Simulation summary

Task: estimate the HSE06@PBE result for the (001) surface of beta-ZnP2 in P21/c (3.7 Å film).
Answer: calculated minimum direct band gap 1.490 eV
When bulk ZnP2 (P21/c) is measured, the band gap is 1.6 eV (a direct gap, at an unstated temperature, from exciton absorption spectra).

Q: What does DFT (PBE) give for Cd2Hg3SeTe4 in Imm2?
A: The lowest zone-centre optic mode frequency (negative when imaginary) is 17.52 cm⁻¹.

Task: estimate the PBE+D3(BJ) result for a neutral missing molybdenum atom ($\mathrm{V_{Mo}}$) (site 2 of 4) in trigonal Mo$_{4}$S$_{3}$Se$_{4}$Te in P3m1, No. 156 (supercell of 48 atoms).
Answer: average nearest-neighbor outward relaxation at the defect site -0.034 Å and largest displacement of a host atom 0.117 Å

Q: What does DFT (PBE) give for cubic aluminum monophosphide?
A: The calculated E$_{gap}$ is 1.59 eV.
When it is measured, the band gap is 2.45 eV (300 K, indirect).

Task: estimate the HSE06 hybrid DFT result for rhombohedral MgSeO in R3, No. 146.
Answer: calculated largest gap near E$_{F}$ 2.447 eV and calculated electronic gap between occupied and empty levels 2.447 eV

Task: estimate the r²SCAN+rVV10 result for a neutral S-on-Mo antisite (next to 6 S) in W2Mo2S7Se in Pm (24-atom cell, from the pure elements) (remark: doubtful: it includes the strain energy of another functional's geometry).
Answer: defect formation enthalpy ΔH$_{f}$ 6.38 eV

Task: estimate the WC result for monoclinic PtPd$_{3}$Ge$_{2}$Si$_{2}$ in Pm, No. 6.
Answer: calculated E$_{gap}$ 0.00 eV

Task: estimate the r2SCAN meta-GGA result for monoclinic SrMgO$_{4}$ in P2$_{1}$/c, No. 14.
Answer: cell volume per atom 12.0 Å³ per atom

Q: What does PW91 give for the orthorhombic Ta$_{2}$AsP (010) surface in Imm2, No. 44 (film thickness 6.8 Å)?
A: The E$_{vac}$ − E$_{F}$ is 4.78 eV.

Task: estimate the PET-MAD-S 1.6 (machine-learned potential) result for TaSiC2 in P63mc.
Answer: formation energy from the elements -0.11 eV atom⁻¹

Task: estimate the DFT (PBEsol) result for the bcc indium metal (111) surface (film thickness 7.7 Å) (remark: doubtful).
Answer: density of states N(E) averaged over approximately E$_{F}$ ± 0.2 eV 0.452 states/eV per atom

Q: What does DFT (PBEsol) give for the monoclinic Co$_{5}$Pt (001) surface in P2/m, No. 10 (film thickness 18.4 Å)?
A: The magnetic moment is 1.50 μB per atom.

Task: estimate the DFT-LDA result for cubic BaSrScTaO$_{6}$ in F-43m, No. 216.
Answer: G$_{VRH}$ 112.2 GPa, VRH-averaged elastic modulus E 278.5 GPa, highest Γ-point phonon frequency of the simulation cell 866.3 cm⁻¹, Poisson's ratio (Hill) 0.241, longitudinal sound velocity v$_{l}$ (polycrystalline) 6.884 km s⁻¹ and polycrystalline shear wave velocity 4.022 km s⁻¹

Q: What does r2SCAN meta-GGA give for orthorhombic WTiRu$_{2}$O$_{8}$ in Cmm2, No. 35?
A: The density of states N(E) averaged over approximately E$_{F}$ ± 0.4 eV is 0.368 states/eV per atom.

Task: estimate the DFT-LDA result for a free-standing 2D crystal of CrPtSe$_{4}$ (remark: doubtful).
Answer: density of states N(E) averaged over approximately E$_{F}$ ± 0.4 eV 0.549 states/eV per atom and spin polarization ratio near the Fermi energy 56.03 %

Q: What does DFT-LDA give for Lu3YO6 in Pm?
A: The cell volume per atom is 12.1 Å³ per atom.

Task: estimate the r2SCAN meta-GGA result for the (001) surface of MgO in Fm-3m (8.4 Å film) (remark: doubtful: it includes the strain energy of another functional's geometry).
Answer: surface energy σ 1.12 J/m^2
Experiment gives it a surface energy of 1.2 J/m² ((001) face, extrapolated to 0 K).

Q: What does DFT (PBEsol) give for the orthorhombic HfTiSi$_{2}$ (010) surface in Pmn2$_{1}$, No. 31 (film thickness 19.9 Å)?
A: The density of states N(E) averaged over approximately E$_{F}$ ± 0.2 eV is 0.456 states/eV per atom.

Q: What does r2SCAN meta-GGA give for the trigonal KAgBr$_{2}$ (10-10) surface in P-3m1, No. 164 (film thickness 11.0 Å)?
A: The ionisation energy is 5.66 eV.

Task: estimate the PET-OMAD-S (machine-learned potential) result for the (11-20) surface of CuAgBr2 in R3m (6.1 Å film).
Answer: surface energy σ 0.03 J/m^2

Task: estimate the MACE-MPA-0 (machine-learned potential) result for a neutral missing silver atom ($\mathrm{V_{Ag}}$) in cubic PtAg$_{3}$ in Pm-3m, No. 221 (32-atom cell, Ag-rich growth conditions).
Answer: defect formation enthalpy ΔH$_{f}$ 1.07 eV

Q: What does DFT (PBE) give for S substituting for N (next to 2 Ge and 1 Si) in Ge3Si3N8 in R3 (1 in 16)?
A: The length of lattice vector a is 9.593 Å, the c is 5.957 Å, the average distance from the dopant site to its 3 nearest neighbors is 2.256 Å and the volumetric strain based on volume per atom is 4.960 %.

Task: estimate the DFT (PBEsol) result for the cubic Ni$_{2}$AuBi (110) surface in Fm-3m, No. 225 (film thickness 6.7 Å).
Answer: E$_{vac}$ − E$_{F}$ 4.61 eV

Q: What does DFT (PBE) give for the MnP-type tungsten monophosphide (001) surface in Pnma, No. 62 (film thickness 6.3 Å)?
A: The mean distance to the closest neighbouring atom is 2.458 Å, the height difference between the highest and lowest nuclei in the film is 5.306 Å and the shortest interatomic distance is 2.449 Å.